Calculated properties

According to PBEsol, K4AgAuBi2 (C2/m) (-0.5% (100) biaxial strain) has a directionally averaged hole effective mass (harmonic mean) of 1.177 m_e, a strain energy per atom of 0.161 meV atom⁻¹ and an average of the two in-plane principal stresses (tension taken as positive) of -0.128 GPa.

At the SevenNet-0 (machine-learned potential) level, a sheet of TiSe2 (remark: without LO-TO splitting) shows a highest phonon wavenumber at q = 0 (without LO–TO splitting) of 302 1/cm.

At the PBEsol level, Zr4SiC (Imma) shows a density of electronic states g(E) within roughly 0.4 eV on either side of the Fermi level of 0.655 states/eV per atom.

At the PBEsol level, Li2TaNbO6 (R-3) (+2% (0001) biaxial strain) shows an out-of-plane strain normal to (0001) of -1.413 %.

At the PBEsol+D3 level, SnSiC2 (R3m) shows a lowest q = 0 optical phonon frequency ν_opt (minus sign if imaginary) of 170.1 1/cm.

At the PBE level, CaVCl5 (C2/c) shows a calculated E_gap of 0.00 eV.

At the PBE level, TiWO5 (I4mm) shows a mean atomic volume of 17.7 Å³/atom.

According to SevenNet-l3i5 (machine-learned potential), Sr2HfTiO6 (P4/mmm) has a formation energy per atom of -3.24 eV/atom.

According to PBE, CoTi (Pm-3m) (using the CoFe cell parameters) (remark: doubtful) has a density of electronic states g(E) within roughly 0.2 eV on either side of the Fermi level of 1.045 states/eV per atom, a spin polarisation near the Fermi level of 10.66 % and a maximum spin magnetic moment on a single atom of 0.636 μB.

According to SevenNet-l3i5 (machine-learned potential), Sb2B3N5 (R3m) (+1% uniaxial strain along [0001]) has a strain energy per atom of 1.384 meV atom⁻¹ and a stress along the uniaxial loading direction (positive for tension) of 4.481 GPa.

According to PBEsol, Li2InAs (P63/mmc) (at 2 gigapascals) has a mean atomic volume of 20.4 Å³/atom.

At the PET-OMAD-S (machine-learned potential) level, Be2ZnCd3SSe5 (P3m1) shows a lowest q = 0 optical phonon frequency ν_opt (minus sign if imaginary) of 24.47 1/cm.

According to revPBE, CoCuIn2 (P-6m2) (at 9 gigapascals) has a net spin moment of 0.18 μB per atom.

According to MACE-MPA-0 (machine-learned potential), Pb2SeTe (Pmc21) (+1.5% (100) biaxial strain) has a mean atomic volume of 34.4 Å³/atom.

According to PBEsol, Hf2ZrO6 (Immm) (remark: doubtful) has a directionally averaged hole effective mass (harmonic mean) of 0.704 m_e.

According to PBE, CuAu-type InGaP2 has a mean atomic volume of 23.5 Å³/atom.

At the r2SCAN+rVV10 level, BiMnO3 (Pm-3m) shows a mean atomic volume of 11.5 Å³/atom.

According to PET-OMat-S (machine-learned potential), a sheet of Hf3TiSe8 (uniaxially strained in-plane by +1%, normal to a shortest lattice vector, remaining dimensions unchanged) has a strain energy per atom of 0.866 meV atom⁻¹ and a uniaxial stress as force per unit width (positive for tension) of 0.660 N/m.

According to LDA, rock-salt TiN (Fm-3m) (-1.5% uniaxial strain along [001]) has a mean atomic volume of 9.1 Å³/atom. In experiments on unstrained TiN (Fm-3m), the volume is 9.49 Å³/atom (diffraction).

According to PET-OMat-S (machine-learned potential), LaBi2Pb (P4/mmm) has a Voigt–Reuss–Hill shear modulus of 16.55 GPa, an E_VRH of 44.67 GPa, a single-crystal elastic constant C11 of 58.97 GPa, a single-crystal elastic constant C12 of 44.22 GPa, a single-crystal elastic constant C13 of 42.72 GPa and a single-crystal elastic constant C33 of 70.81 GPa.

At the PBEsol level, TlPbBr3 (Pm-3m) shows a formation energy per atom of -0.86 eV/atom.

According to WC, Ta3W4Ag (Pm) (at 15 gigapascals) has a calculated E_gap of 0.00 eV.

At the PBEsol level, NaLiGa2Se4 (C2221) (under uniaxial strain of +1.5% in the [010] direction) shows an electron effective mass of 0.25 m_e.

At the MACE-MPA-0+D3(BJ) (machine-learned potential) level, CaTi2SnO6 (P4/mmm) (remark: without LO-TO splitting) shows a highest phonon wavenumber at q = 0 (without LO–TO splitting) of 798 1/cm.

According to LDA, W3C (Pnma) (remark: doubtful: it includes the strain energy of another functional's geometry) has a formation energy per atom of 0.10 eV/atom.

At the PBE+D3(BJ) level, a sheet of CdO (biaxially strained in plane by -2.4%) shows a conduction band minimum below the vacuum level of 3.51 eV.

At the PBE+D3(BJ) level, NbMoS2Se2 (P-6m2) (at 6 gigapascals) shows a length of lattice vector a of 3.215 Å, a c-axis length of 11.76 Å, a mass per unit volume of 6.483 g/cm^3, an average nearest-neighbor distance of 2.475 Å and a Mo-site bond length averaged over the 6 nearest neighbours of 2.404 Å.

According to PBE, LaBi2TiO6 (R3) has a formation energy per atom of -2.14 eV/atom.

According to PBEsol, IrCo2CuAl2 (P-4m2) (remark: not the ground state) has a formation energy per atom of 0.08 eV/atom.

At the MACE-MPA-0 (machine-learned potential) level, In2PAs (R-3m) shows a formation energy per atom of -0.02 eV/atom.

At the PBEsol level, α-GaAsO4 shows a length of lattice vector a of 5.005 Å, a c-axis length of 11.49 Å, a mass per unit volume of 4.169 g/cm^3, an average nearest-neighbor distance of 1.729 Å, a shortest O–neighbor distance in the first coordination shell of 1.706 Å and a longest O–X distance (X = first-shell neighbor) of 1.843 Å. Measurements on it find a = 5 Å (low quartz type) and a density of 4.2 g/cm³ (hexagonal, calculated from X-ray cell).

According to PBE, YScB2O6 (R-3) has a directionally averaged hole effective mass (harmonic mean) of 1.657 m_e.